Computed values

orthorhombic Pb3ZnSe4 (Amm2) by GGA-PBEsol → volume 27 Å³ per atom
fluorite-type PtAl2 (Fm-3m) by r2SCAN meta-GGA → volume 17 Å³ per atom [experiment: volume = 17.20 Å³/atom (diffraction)]
ScKTe2 (R3m) by mBEEF → volume 37 Å³ per atom
tetragonal SrZnSi (I41md) by r2SCAN meta-GGA → volume 24 Å³ per atom
tetragonal TbMn2Si2 (I4/mmm) by GGA-PBEsol (remark: not the ground state) → volume 15 Å³ per atom
tetragonal Sr2MgBN3 (P4/mmm) by rSCAN → volume 16 Å³ per atom
trigonal GeHgS2 (P-3m1) by r2SCAN meta-GGA → volume 23 Å³ per atom
Rb2PbZnF6 (Fm-3m) by optB88-vdW → volume 18 Å³ per atom